| Formula | Space group | System | Method | Remark | Result | lab value |
|---|---|---|---|---|---|---|
| rock-salt SrS | Fm-3m | - | GW (G0W0@PBE) | - | calculated energy band gap 4.14 eV | band gap = 4.3 eV (face-centred cubic) |
| GaAl6BAs8 | P-42m | - | PET-OMAD-S (machine-learned potential) | - | elastic stiffness constant C44 51.59 GPa; Hill-averaged Poisson ratio 0.254; estimated Vickers hardness (empirical correlation) 6.408 GPa; longitudinal sound velocity v_l (polycrystalline) 5.641 km s⁻¹; isotropic aggregate V_S 3.238 km s⁻¹; Debye temperature from elastic constants 384.6 K | - |
| Co3NiSi8 | C2/m, #12 | - | PBE | - | atomic volume 12.9 A^3/atom | - |
| zinc-blende GaN | - | under 8 GPa | GW (G0W0@PBE) | - | calculated energy band gap 3.06 eV | GaN (zincblende, F-43m) at ambient pressure: band gap = 3.27 eV (direct) |
| zinc-blende BP | - | -4.5% isotropic strain within the (111) plane | PBEsol | without LO-TO splitting | maximum zone-center phonon frequency (no LO-TO splitting) 891 cm^-1 | unstrained BP (zinc blende, F-43m): highest zone-centre phonon = 794 cm⁻¹ (300 K, Raman scattering) |
| V3Se4S2 | - | 2D form | r2SCAN | doubtful | work function Φ 5.16 eV | - |
| WMo3O12 | - | sheet, +0.5% uniaxial strain in its plane, at right angles to a shortest lattice vector | r2SCAN | doubtful | ionization potential 8.33 eV | - |
| PbSb2O6-type CaSb2O6 | P-31m, #162 | - | PBEsol | without LO-TO splitting | maximum zone-center phonon frequency (no LO-TO splitting) 648 cm^-1 | - |
| wurtzite SiC | - | -1.5% isotropic strain within the (0001) plane | LDA | - | atomic volume 10.0 A^3/atom | unstrained SiC (P63mc): volume = 10.34 Å³/atom (diffraction) |
| In3P2Sb | Imm2, #44 | - | PBEsol | - | atomic volume 28.2 A^3/atom | - |
| In4Ga3As7 | R3m, #160 | R3m site ordering, fraction of unlike pairs = 29% | r2SCAN | doubtful: it includes the strain energy of another functional's geometry | heat of formation -0.38 eV atom⁻¹ | - |
| monoclinic Li2SO4 | - | ε_[010] = -2.25%, uniaxial | MACE-MPA-0 (machine-learned potential) | - | E(ε) − E(0) 1.139 meV atom⁻¹; uniaxial stress σ (positive in tension) -1.280 GPa | - |
| ordered In0.5Ga0.5Se | R3m, #160 | -1% isotropic strain within the (0001) plane | LDA | without LO-TO splitting | maximum zone-center phonon frequency (no LO-TO splitting) 276 cm^-1 | - |
| Cs2BiAsO4 | C2 | - | r2SCAN | doubtful: it includes the strain energy of another functional's geometry | heat of formation -1.51 eV atom⁻¹ | - |
| Na6Ti2MnF18 | P-3m1, #164 | - | r2SCAN | - | highest spin moment of any atom 2.830 μB | - |
| NbWAl10 | P312, #149 | +2% isotropic strain within the (0001) plane | PBE | doubtful | DOS near E_F (about ±0.4 eV) 0.314 states/eV per atom | - |
| Cu2O | Pn-3m | at 4 GPa | GW (G0W0@PBE) | - | calculated min. direct gap 1.198 eV | Cu2O (cuprite, Pn-3m) at ambient pressure: band gap = 2.1 eV |
| ZnSnO3 | C2/m, #12 | +1.6% isotropic strain within the (100) plane | PET-OMat-S (machine-learned potential) | - | atomic volume 13.0 A^3/atom | - |
| Ge2STe | Pm | +3% shear strain between [001] and [010] | PBEsol | - | lowest zone-center optical phonon frequency (negative if imaginary) 57.61 cm^-1 | - |
| TiAl3-type TaGa3 | - | +2% isotropic strain within the (001) plane | PET-OMAD-S (machine-learned potential) | - | E(ε) − E(0) 10.66 meV atom⁻¹; mean biaxial stress (tension positive) 5.251 GPa | - |
| AuCuPdSn | P3m1, #156 | - | PBE | doubtful: it includes the strain energy of another functional's geometry | heat of formation 0.00 eV atom⁻¹ | - |
| Sb2GaP3 | P-6m2, #187 | - | MACE-MPA-0 (machine-learned potential) | - | heat of formation 0.20 eV atom⁻¹ | - |
| CaMgTi2P4 | P4/mmm, #123 | - | PBEsol | - | DOS near E_F (about ±0.2 eV) 0.333 states/eV per atom | - |
| rock-salt NaBr | Fm-3m | +1.2% biaxial strain in the (001) plane | r2SCAN+rVV10 | - | calculated energy band gap 4.99 eV | unstrained NaBr (rock-salt, Fm-3m): band gap = 7.5 eV (approximate) |